Computed values

* orthorhombic Y$_{2}$S$_{2}$BrI [Pmm2]: DFT (LDA) mean atomic volume 29 Å³/atom
* orthorhombic InAl$_{3}$P$_{4}$ [Amm2]: DFT (LDA) mean atomic volume 21 Å³/atom
* monoclinic Sr$_{2}$ZnCdO$_{2}$Te$_{2}$ [Cm]: hybrid DFT (HSE06) mean atomic volume 25 Å³/atom
* rhombohedral Ge$_{3}$Sn [R3m]: DFT-PBEsol mean atomic volume 26 Å³/atom
* MnGa2S2Se2 [P1]: DFT-PBEsol mean atomic volume 23 Å³/atom
* monoclinic CsKPdO$_{2}$ [C2/m]: DFT (r2SCAN) mean atomic volume 19 Å³/atom
* anatase hafnium(IV) oxide: DFT (r2SCAN) mean atomic volume 14 Å³/atom [expt.: HfO2 (P21/c): volume = 11.53 Å³/atom (diffraction)]
* monoclinic V$_{5}$Co [P2/m]: MACE-MPA-0 (machine-learned potential) mean atomic volume 13 Å³/atom
* cubic Sr$_{2}$ZrFeO$_{6}$ [Fm$\bar{3}$m]: DFT (r2SCAN) mean atomic volume 13 Å³/atom
* tetragonal CuAgB$_{2}$S$_{4}$ [I$\bar{4}$]: PET-OMat-S+D3(BJ) (machine-learned potential) mean atomic volume 15 Å³/atom
* monoclinic Ba$_{2}$Ag$_{2}$S$_{2}$Se [C2/m]: hybrid DFT (HSE06) mean atomic volume 29 Å³/atom
* tetragonal HfZrTa$_{2}$V$_{4}$Ge$_{4}$ [I4mm]: vdW-DF3-opt2 mean atomic volume 16 Å³/atom
* L21 MnPd$_{2}$In, biaxially strained by -1.5% in the (001) plane: DFT-PBEsol mean atomic volume 16 Å³/atom
* NaLi2O9 [Imm2]: DFT-PBEsol mean atomic volume 11 Å³/atom
* T′-lanthanum copper oxide: vdW-DF3-opt1 mean atomic volume 14 Å³/atom [expt.: La2CuO4 (Cmce): volume = 13.63 Å³/atom (diffraction)]
* cubic MgYAg$_{2}$ [Fm$\bar{3}$m]: DFT-PBEsol mean atomic volume 20 Å³/atom
* tetragonal TaNbGe [I4mm]: SOGGA mean atomic volume 17 Å³/atom
* tetragonal Sc$_{3}$Pd$_{2}$Ni [P4/mmm]: mBEEF mean atomic volume 17 Å³/atom
* Ca3Ni2O5 [Immm]: rigid-ion Morse (force field) (remark: doubtful: it relaxed to a cell whose proportions differ from the given one's by over 8%) mean atomic volume 12 Å³/atom
* CdInAsS [R3m]: PET-MAD-S 1.6 (machine-learned potential) mean atomic volume 27 Å³/atom
* cubic HgTe (mercury(II) telluride) [F$\bar{4}$3m]: r²SCANh mean atomic volume 35 Å³/atom [expt.: volume = 33.50 Å³/atom (diffraction)]
* tetragonal Ba$_{2}$Al$_{7}$Sn [P$\bar{4}$m2]: r²SCAN+SOC mean atomic volume 25 Å³/atom
* Cu2ZnSiS4 [Pmn21], -0.75% biaxial strain in the (001) plane: DFT-PBEsol mean atomic volume 17 Å³/atom [expt.: unstrained Cu2ZnSiS4 (Pmn21): volume = 18.26 Å³/atom (296 K, diffraction)]
* Zr2CSb [R-3m]: DFT-PBEsol mean atomic volume 18 Å³/atom